First-principles data

Within DFT-HSE06, NaAgCdGeSe4 in I-4 ([100] axis strained uniaxially by -0.5%) (remark: without LO-TO splitting) is found to have a highest zone-center phonon of 280 cm⁻¹.
SiO2 in P6_322 ([0001] axis strained uniaxially by +2.4%) was studied in PET-OMAD-S (machine-learned potential) (remark: without LO-TO splitting), where its highest zone-center phonon equals 1190 cm⁻¹. Experimentally, unstrained SiO2 (rutile (stishovite), P42/mnm) has a highest zone-centre phonon of 967 cm⁻¹ (Raman scattering).
Within r²SCAN+D3(BJ), ScTlTe3 in Cmc2_1 (fixed ScInTe3 cell) (remark: without LO-TO splitting) is found to have a highest zone-center phonon of 234 cm⁻¹.
LiO in P-62m was studied in DFT-PBEsol (remark: without LO-TO splitting), where its highest zone-center phonon equals 893 cm⁻¹. When LiO (P63/mmc) is measured, the highest zone-centre phonon is 790 cm⁻¹ (powder, Raman).
Within DFT-PBEsol, Y6In2GaP3 in C2/m (remark: without LO-TO splitting) is found to have a highest zone-center phonon of 315 cm⁻¹.
Within DFT-r2SCAN, Ga9NAs8 in P31m (+0.8% (10-10) biaxial strain) (remark: without LO-TO splitting) is found to have a highest zone-center phonon of 462 cm⁻¹.
Mg2C3 in Pnnm (+6.75% shear strain between [001] and [010]) was studied in DFT-PBEsol (remark: without LO-TO splitting), where its highest zone-center phonon equals 1745 cm⁻¹.
Within rVV10, Cu2VTeS3 in Cm (biaxially strained by +1.5% in the (001) plane, cell otherwise fixed) (remark: without LO-TO splitting) is found to have a highest zone-center phonon of 443 cm⁻¹.
Cu2CdSnSe3S in Cm was studied in PET-OMat-S (machine-learned potential) (remark: without LO-TO splitting), where its highest zone-center phonon equals 288 cm⁻¹.
Within DFT-r2SCAN, Na3TaSe4 in I-42m (under 3 GPa pressure) (remark: without LO-TO splitting) is found to have a highest zone-center phonon of 290 cm⁻¹.
Within r²SCAN+D3(BJ), chalcopyrite-type CuPN2 (biaxially strained by -2.4% in the (110) plane, cell otherwise fixed) (remark: without LO-TO splitting) is found to have a highest zone-center phonon of 1078 cm⁻¹.
Within AM05, MgCu2Sn2 in C2/m (remark: without LO-TO splitting) is found to have a highest zone-center phonon of 234 cm⁻¹.
Within PET-OMat-S (machine-learned potential), M'-type GdTaO4 (under +3% shear between [010] and [100]) (remark: without LO-TO splitting) is found to have a highest zone-center phonon of 781 cm⁻¹.
MgZnSn2As4 in I-4 (+2% biaxial strain in the (100) plane) was studied in DFT-r2SCAN (remark: without LO-TO splitting), where its highest zone-center phonon equals 299 cm⁻¹.
AgNiZn2 in P4/mmm was studied in HSE03 (remark: without LO-TO splitting), where its highest zone-center phonon equals 209 cm⁻¹.
Within PET-OMAD-S (machine-learned potential), Al3Ga2PAs4 in Imm2 (under 0.5 GPa pressure) (remark: without LO-TO splitting) is found to have a highest zone-center phonon of 416 cm⁻¹.
Within DFT-HSE06, Mg4ZnSe5 in R3m (remark: without LO-TO splitting) is found to have a highest zone-center phonon of 334 cm⁻¹.
Fe2AlSi in P4/mmm (-1.2% biaxial strain in the (100) plane) was studied in DFT-PBEsol (remark: without LO-TO splitting), where its highest zone-center phonon equals 405 cm⁻¹.
Within DFT-PBEsol, Na2TiO3 in Imm2 (remark: without LO-TO splitting) is found to have a highest zone-center phonon of 785 cm⁻¹.
Within DFT-PBEsol, VMoF6 in R-3 ([11-20] axis strained uniaxially by +2.25%) (remark: without LO-TO splitting) is found to have a highest zone-center phonon of 505 cm⁻¹.
Within DFT-r2SCAN, TaPt in Pmma ([001] axis strained uniaxially by +1%) (remark: without LO-TO splitting) is found to have a highest zone-center phonon of 178 cm⁻¹.
La3AsS2 in Immm was studied in DFT-HSE06 (remark: without LO-TO splitting), where its highest zone-center phonon equals 241 cm⁻¹.
Within DFT-PBEsol, SrSiF6 in R-3 (remark: doubtful: it relaxed to a cell whose proportions differ from the given one's by over 8%; without LO-TO splitting) is found to have a highest zone-center phonon of 694 cm⁻¹.
Ga3BSb4 in P-4m2 was studied in DFT-PBEsol (remark: without LO-TO splitting), where its highest zone-center phonon equals 475 cm⁻¹.
Within DFT-r2SCAN, Mo2Si in I4/mcm (under +5.4% shear between [100] and [001]) (remark: without LO-TO splitting) is found to have a highest zone-center phonon of 480 cm⁻¹.
Within DFT-r2SCAN, MgGa2GeN4 in I-42m ([001] axis strained uniaxially by -1.5%) (remark: without LO-TO splitting) is found to have a highest zone-center phonon of 731 cm⁻¹.
CdP2 in Pna2_1 (+1.2% (001) biaxial strain) was studied in DFT-r2SCAN (remark: without LO-TO splitting), where its highest zone-center phonon equals 459 cm⁻¹. Experimentally, unstrained CdP2 (P43212) has a highest zone-centre phonon of 465.7 cm⁻¹ (single crystal, infrared reflectance).
Within HISS, rock-salt CdS in Fm-3m (-0.5% biaxial strain in the (110) plane) (remark: without LO-TO splitting) is found to have a highest zone-center phonon of 139 cm⁻¹. In the lab, CdS (F-43m) shows a highest zone-centre phonon of 246 cm⁻¹ (film, 4.1 nm, 100 K, in situ resonant Raman).
Within SevenNet-l3i5 (machine-learned potential), ZrAlGa2 in P4/mmm (remark: without LO-TO splitting) is found to have a highest zone-center phonon of 236 cm⁻¹.
Within DFT-r2SCAN, Cs2MoOBr5 in I4mm (biaxially strained by +3% in the (001) plane, cell otherwise fixed) (remark: without LO-TO splitting) is found to have a highest zone-center phonon of 982 cm⁻¹.
GeF4 in I-43m was studied in PBEsol+D3 (remark: without LO-TO splitting), where its highest zone-center phonon equals 764 cm⁻¹.
Within DFT-PBEsol, LiBTiO4 in I-4 (remark: without LO-TO splitting) is found to have a highest zone-center phonon of 896 cm⁻¹.